compound  space group  system  functional  result  experiment
monoclinic Mg5P2Si  C2/c, monoclinic  -  r2SCAN+rVV10  net magnetization 0.00 μB per atom  -
monoclinic Se5Zr2  P21/m, monoclinic  -  r2SCAN+rVV10  E_f -1.36 eV/atom  -
hexagonal BaIrTe3  P63/mmc, hexagonal  -  r2SCAN meta-GGA  atomic volume 32.3 Å3/atom  -
Ba5(BO3)3Br  C2221  -  r2SCAN meta-GGA  atomic volume 17.5 Å3/atom  -
trigonal CoFeMn  P-3m1, trigonal  (10-12) slab  r2SCAN meta-GGA  surface energy σ 2.25 J/m2  -
hexagonal C2SbZr3  P63/mmc, hexagonal  -  r2SCAN meta-GGA  bulk modulus 163 GPa  -
Ti3SiO6  C2  -  r2SCAN+U  mass density 4.24 g/cm³; E_compound − E_competing phases 51 meV/atom  -
chalcopyrite MgSiN2  I-42d  -  r2SCAN meta-GGA  bulk modulus 188 GPa  MgSiN2 (Pna21): bulk modulus = 184 GPa (powder)
Li3In3Sn5  P-43m  -  r2SCAN+rVV10  E_f -0.23 eV/atom  -
CuAu-ordered CuInS2  -  -  r2SCAN meta-GGA  net magnetization 0.00 μB per atom  -
orthorhombic Ni3SiTa  Imm2, orthorhombic  nonmagnetic calculation  r2SCAN meta-GGA  E_f -0.48 eV/atom  -
tetragonal Fe4Ir6Sn8Ta7Ti  P-4m2, tetragonal  -  r2SCAN meta-GGA  shear modulus μ 84 GPa; modulus of elasticity 219 GPa  -
tetragonal Rh2S6SiZn  I41/amd, tetragonal  -  r2SCAN+rVV10  E_f -0.74 eV/atom  -
hexagonal La2P4Zn3  P63/mmc, hexagonal  -  r2SCAN+rVV10  mass density 4.92 g/cm³; E_compound − E_competing phases 124 meV/atom; cohesive energy of the solid 3.94 eV/atom; DOS at E_F 0.15 per eV per atom  -
rock salt NV  -  -  r2SCAN meta-GGA  atomic volume 8.9 Å3/atom  volume = 8.77 Å³/atom (diffraction)
trigonal Ge3SeTe2  P-3m1, trigonal  -  r2SCAN+rVV10  net magnetization 0.00 μB per atom  -
Cs3Ag3Bi2  Cmcm  -  r2SCAN meta-GGA  atomic volume 40.1 Å3/atom  -
rhombohedral Cr3Mg2MoTe8  R-3m, rhombohedral  -  HSE06 hybrid DFT  calculated band-gap energy 0.68 eV  -
hexagonal Nb7TaTe16Ti2  P-6m2, hexagonal  -  r2SCAN+rVV10  E_f -0.61 eV/atom  -
monoclinic As6Ge3S  P21/m, monoclinic  -  r2SCAN+rVV10  net magnetization 0.00 μB per atom  -
Ta3Ni2Ga  P-1  -  r2SCAN meta-GGA  E_f -0.33 eV/atom  -
tetragonal HgLiO  I4/mmm, tetragonal  (101) slab  r2SCAN meta-GGA  ionisation energy 5.54 eV  -
K4BN2Cl  Pmm2  -  r2SCAN meta-GGA  atomic volume 24.1 Å3/atom  -
Zn2SnSiN4  I-4  -  r2SCAN+rVV10  atomic volume 11.7 Å3/atom  -